Calculated properties

1. åkermanite (dicalcium magnesium disilicate), structure from r2SCAN relaxation: AFQMC (remark: in a supercell of 24 atoms, carried to the infinite crystal by the RPA) average volume per atom 12.7 A^3/atom [observed: volume 12.82 Å³/atom (348 K, diffraction)]
2. B2 YIr in No. 221: r2SCAN0 average volume per atom 19.8 A^3/atom [observed: volume 19.65 Å³/atom (diffraction)]
3. zircon-type scandium orthophosphate in No. 141: r2SCAN, harmonic highest zone-center phonon frequency with LO-TO splitting 1203 cm^-1
4. δ-AuSn in No. 194: RPBE unit cell dimension a 4.461 Å, unit cell dimension c 5.721 Å [observed: a = 4.322, c = 5.522 Å (B8_1)]
5. CsCl-type TmCd in No. 221: BLYP longitudinal sound speed 3.10 km/s, transverse acoustic velocity 1.61 km/s, Debye temperature θ<sub>D</sub> 177 K
6. InSb<sub>2</sub>Se<sub>4</sub>Br in No. 12: B3LYP (remark: it relaxed far from the starting structure) unit cell dimension a 23.758 Å, lattice parameter b 4.076 Å, unit cell dimension c 14.810 Å, unit-cell angle β 126.67 deg [observed: a = 20.772, b = 4.002, c = 11.939 Å (293 K, X-ray diffraction, on the paper's own axes)]
7. β-lithium gallium oxide: revPBE optical dielectric constant 3.30 [observed: electronic permittivity 3.03 (along a, by spectroscopic ellipsometry)]
8. InTe (indium(II) telluride) in No. 225: r2SCAN+rVV10, harmonic (remark: without LO-TO splitting) highest optical phonon frequency at Γ 87 cm^-1
9. Bi2Ga4O9 in Pbam: r2SCAN+rVV10, corrected for spin-orbit coupling calculated minimum direct band gap 3.21 eV [observed: band gap 2.75 eV (powder)]
10. Cs3Sb2Br9 in P-3m1, on the r2SCAN+rVV10 structure: HSE06 calculated band gap 2.39 eV [observed: optical gap 2.31 eV (layered vacancy-ordered perovskite, powder, UV-vis reflectance)]
11. NaIn(TeO3)2 in Pbca: r2SCANh unit cell dimension a 8.304 Å, lattice parameter b 13.610 Å, unit cell dimension c 10.630 Å [observed: a = 8.265, b = 13.568, c = 10.673 Å (298 K, diffraction, on the paper's own axes)]
12. PbCl2-type barium dibromide: r2SCAN-L average volume per atom 34.2 A^3/atom [observed: volume 33.90 Å³/atom (diffraction)]
13. Ti4O7 in P-1: revTPSS average volume per atom 10.6 A^3/atom [observed: volume 10.57 Å³/atom (diffraction)]
14. α-KYbW: PBE+U average volume per atom 13.5 A^3/atom
15. L12 FeNi<sub>3</sub>: rVV10 aggregate shear modulus 94.2 GPa, isotropic Young's modulus 243 GPa, isotropic Poisson's ratio 0.292, elastic tensor component C<sub>11</sub> 274 GPa, elastic tensor component C<sub>12</sub> 156 GPa, elastic tensor component C<sub>13</sub> 156 GPa [observed: C11 250.8 GPa (rectangular parallelepiped resonance), C12 148 GPa (298 K)]
16. L12 ZrRh<sub>3</sub>: r2SCAN+D3 formation energy -0.75 eV atom⁻¹